Within HSE06 hybrid DFT, CrB-type VB (Cmcm) (+2.4% biaxial strain in the (100) plane) is found to have a mean atomic volume of 9 Å³ per atom. In the lab, unstrained VB (Cmcm) shows a volume of 9.16 Å³/atom (295 K, diffraction).

CdCuGaS$_3$ (No. 8) (+3% biaxial strain in the (001) plane) was studied in r2SCAN meta-GGA, where its mean atomic volume equals 21 Å³ per atom.

Within PET-OMAD-S (machine-learned potential), BiTeS (P1) is found to have a mean atomic volume of 31 Å³ per atom.

Within MACE-MPA-0 (machine-learned potential), RhSb (No. 194) is found to have a mean atomic volume of 20 Å³ per atom. As measured, RhSb (Pnma) has a volume of 18.23 Å³/atom (diffraction).

ordered V$_5$In$_{0.5}$Ga$_{0.5}$ (No. 12) (+2% biaxial strain in the (100) plane) was studied in PET-OMAD-S (machine-learned potential), where its mean atomic volume equals 14 Å³ per atom.

Within OFR2, La$_2$NiSb (No. 38) is found to have a mean atomic volume of 27 Å³ per atom.

Within DFT (PBEsol), ZrTi3Pd2 (Amm2) is found to have a mean atomic volume of 17 Å³ per atom.

Li$_2$RbSb (No. 225) was studied in DFT-LDA, where its mean atomic volume equals 23 Å³ per atom.